| Formula | Space group | measured | Functional | Volume [Å³/atom] |
|---|---|---|---|---|
| Ru2Be2Ga | I4/mmm | - | DFT (r2SCAN) | 11 |
| antipovite (Cu5O2(PO4)2) | - | volume 11.35 Å³/atom (diffraction) | r2SCAN+U | 11 |
| tetragonal NaInTe2 | I-42d, tetragonal | NaInTe2 (I4/mcm): volume 31.53 Å³/atom (diffraction) | r2SCAN+rVV10 | 37 |
| rhombohedral Si2BAs | R3m, rhombohedral | - | DFT (r2SCAN) | 17 |
| orthorhombic Nb7B6C3 | Cmmm, orthorhombic | volume 10.53 Å³/atom (diffraction) | DFT (r2SCAN) | 11 |
| orthorhombic ZnAlON | Pca2_1, orthorhombic | - | r2SCAN+rVV10 | 11 |
| Lu6Al2C | P4/mmm | - | r2SCAN+rVV10 | 23 |
| V2Te2O9 | Fdd2 | volume 13.21 Å³/atom (diffraction) | DFT (r2SCAN) | 13 |